Computed values

TiInN<sub>2</sub> in P4/mmm, No. 123
functional: GGA-PBEsol
average volume per atom: 11.1 Å³ per atom

WTiNb2O8 in Pm, -0.5% uniaxial strain along [001]
functional: GGA-PBEsol
average volume per atom: 11.2 Å³ per atom

MgZnO<sub>2</sub> in P-6m2, No. 187
functional: PBEsol+D3(BJ)
average volume per atom: 11.0 Å³ per atom

cubic CsMnF3 in Pm-3m
functional: r²SCAN
average volume per atom: 16.1 Å³ per atom

CaPb<sub>2</sub>Zr<sub>3</sub>O<sub>9</sub> in P4mm, No. 99, -1.5% equibiaxial strain in (001)
functional: GGA-PBEsol
average volume per atom: 14.1 Å³ per atom

rocksalt niobium mononitride
functional: MACE-MPA-0 (machine-learned potential)
average volume per atom: 11.0 Å³ per atom
measured: volume = 10.50 Å³/atom (diffraction)

AlB2-type holmium diboride, -2% equibiaxial strain in (0001)
functional: r²SCAN
average volume per atom: 11.5 Å³ per atom
measured: unstrained HoB2 (P6/mmm): volume = 11.85 Å³/atom (diffraction)

Sr<sub>2</sub>TiBiO<sub>6</sub> in P4/mmm, No. 123
functional: GGA-PBEsol
average volume per atom: 13.9 Å³ per atom

β-quartz germanium oxide
functional: SevenNet-0 (machine-learned potential)
average volume per atom: 16.8 Å³ per atom
measured: GeO2 (P42/mnm): volume = 9.26 Å³/atom (diffraction)

SnSi<sub>2</sub>GeO<sub>8</sub> in C2, No. 5
functional: MACE-MPA-0+D3(BJ) (machine-learned potential)
average volume per atom: 15.2 Å³ per atom

W2Mo2Se3Te5 in Pm
functional: r²SCAN+D3(BJ)
average volume per atom: 24.0 Å³ per atom

Ga<sub>7</sub>N<sub>2</sub>P<sub>5</sub> in R3m, No. 160, +0.5% equibiaxial strain in (0001)
functional: DFT-LDA
average volume per atom: 17.4 Å³ per atom

KAu<sub>3</sub>S<sub>2</sub> in C2/m, No. 12
functional: r²SCAN
average volume per atom: 26.4 Å³ per atom

indium bismuthide in P4/mmm, No. 123
functional: DFT-LDA
average volume per atom: 28.1 Å³ per atom
measured: InBi (P4/nmm): volume = 29.88 Å³/atom (diffraction)

CuFeSn<sub>2</sub>O<sub>6</sub> in R3, No. 146
functional: MACE-MPA-0 (machine-learned potential)
average volume per atom: 12.0 Å³ per atom

Mg<sub>4</sub>Se<sub>3</sub>Te in Cm, No. 8, -3% equibiaxial strain in (001)
functional: GGA-PBEsol
average volume per atom: 27.0 Å³ per atom

Co in Fm-3m
functional: GGA-PBEsol
average volume per atom: 10.5 Å³ per atom
measured: volume = 11.17 Å³/atom (diffraction)

Al<sub>2</sub>PAs in P-4m2, No. 115
functional: GGA-PBEsol
average volume per atom: 21.7 Å³ per atom

SiGe in P-3m1, No. 164
functional: DFT-LDA
average volume per atom: 21.2 Å³ per atom

rhombohedral BaTiO3 in R3m, -1.6% biaxial strain in the (10-10) plane
functional: WC
average volume per atom: 12.5 Å³ per atom
measured: unstrained BaTiO3 (R3m): volume = 12.85 Å³/atom (diffraction)

Ga3InN4 in I4/mmm
functional: PET-OMAD-S (machine-learned potential)
average volume per atom: 10.3 Å³ per atom

antimony sulfide iodide in P2<sub>1</sub>/m, No. 11, [100] axis strained uniaxially by -0.5%
functional: PBE+D3(BJ)
average volume per atom: 31.6 Å³ per atom
measured: unstrained SbSI (Pnma): volume = 29.73 Å³/atom (diffraction)

WMoSe<sub>4</sub> in Pmmn, No. 59, [010] axis strained uniaxially by +1%
functional: GFN1-xTB (tight binding)
average volume per atom: 19.5 Å³ per atom

InGa<sub>3</sub>Al<sub>2</sub>P<sub>6</sub> in P3m1, No. 156
functional: PET-OMAD-S (machine-learned potential)
average volume per atom: 21.1 Å³ per atom